Simulation summary

At the HSE03 level, ZrO2 in I4/m shows a calculated lowest direct band-gap energy E_dir of 5.626 eV. Experimentally, ZrO2 (monoclinic, P21/c) has a smallest direct gap of 5.3 eV (electron energy loss spectroscopy). According to HSE06, CrMo3O12 in Pm (+1% uniaxial strain along [010]) has a calculated lowest direct band-gap energy E_dir of 2.579 eV.